Computed values

- ordered PbS0.5Te0.5(11-20) surface in #156, 6.5 Å film: HSE06@PBE CBM depth below vacuum 3.96 eV
- perovskite KNiF3, neutral v_Ni, 40-atom cell: revPBE total spin moment per cell 0.036 Bohr magnetons, largest single-site spin moment (m_max) 1.613 Bohr magnetons
- SrF2 in #62: HSE06@PBE calculated band gap E_g 9.50 eV
- B4N2PAs(11-20) surface in #156, 5.9 Å film: r2SCAN (remark: doubtful: it includes the strain energy of another functional's geometry) surface formation energy -1.55 J/m²
- Ta5NbN6 in P-62m: PBEsol density of states within about 0.4 eV of the Fermi energy 0.114 states/eV per atom, Hill shear modulus 193.7 GPa, E_VRH 485.6 GPa, C11 554.7 GPa, C12 226.4 GPa, C13 173.5 GPa
- GaAl2Sb3(010) surface in #44, 19.6 Å film: LDA CBM depth below vacuum 4.12 eV
- Cd3ZnS2Te2 in #35, Ga_Zn, 1 in 4: PBEsol substitution energy E_sub 0.90 eV
- ordered Sc0.5Al0.5N(11-20) surface in #187, 7.0 Å film: HSE06 CBM depth below vacuum 1.92 eV
- carobbiite (KF), (001) face, 13.6 Å film: PBEsol CBM depth below vacuum 0.75 eV
- antifluorite Na2S in #225, neutral S_i, 48-atom cell, S-rich: PBEsol energy of formation 0.83 eV
- Ga3As2Sb(010) surface in #44, 12.3 Å film: BLYP+D3(BJ) (remark: doubtful: it includes the strain energy of another functional's geometry) surface formation energy 0.98 J/m²
- MnBi2Se2Te2 in #160, 2D slab, 1 layer: LDA (remark: doubtful) ionisation energy 4.74 eV
- MnCoPt3Ni3 in #99, Fe_Pt (next to 4 Co, 4 Ni and 4 Pt), 16.7% Fe: PBEsol a 3.721 angstrom, lattice parameter c 7.141 angstrom, average distance from the impurity site to the 12 nearest atoms 2.588 angstrom, volume change per atom -1.783 %
- W2SSe3 in P2/m, sheet, 2 layers: HSE06@PBE CBM depth below vacuum 3.62 eV
- ε-FeSi in #198, neutral v_Si, 32-atom cell: PBE (remark: doubtful: the moment doesn't fit the electron count, so bands are partly filled on this k-mesh) total spin moment per cell 4.218 Bohr magnetons, largest single-site spin moment (m_max) 1.123 Bohr magnetons
- CaMgCr4O8 in #216: r2SCAN (remark: not the ground state; doubtful: it includes the strain energy of another functional's geometry) alloy formation enthalpy from the Fd-3m parent compounds MgCr2O4 and CaCr2O4 15.51 meV/atom
- PdAs2 in #139, 2D slab, 1 layer: PBE+D3(BJ) (remark: doubtful) density of states within about 0.2 eV of the Fermi energy 0.202 states/eV per atom
- MoAl2 in Cmmm, Cd substituting for Al (site 2 of 3), 1 in 36: LDA density of states within about 0.4 eV of the Fermi energy 0.670 states/eV per atom
- Ba2CaWO6 in #87: PBE calculated widest band gap in the vicinity of the Fermi level 2.901 eV, calculated ε(lowest unoccupied) − ε(highest occupied) 2.901 eV [measured: optical gap 3.6 eV (at room temperature, from the onset of optical absorption)]
- SnGe3Hf2N8 in #6: PBE average electron effective mass 0.26 m_e
- HfGeZrTiO8 in #6: PBEsol D_calc 6.366 g/cm^3, nearest-neighbor distance averaged over all atoms 1.969 angstrom, a 4.667 angstrom, unit-cell edge length b 3.090 angstrom, lattice parameter c 9.375 angstrom, β (conventional cell) 90.55 °
- ordered NiGe0.5Si0.5(010) surface in #11, 8.4 Å film: PBEsol density of states within about 0.2 eV of the Fermi energy 0.449 states/eV per atom
- YSi2TaO8 in I-4: vdW-DF-C09 (remark: doubtful) average electron effective mass 4.02 m_e
- Sc2AlIn3N6 in C2/m: PBE (remark: doubtful: it includes the strain energy of another functional's geometry) formation enthalpy -0.74 eV per atom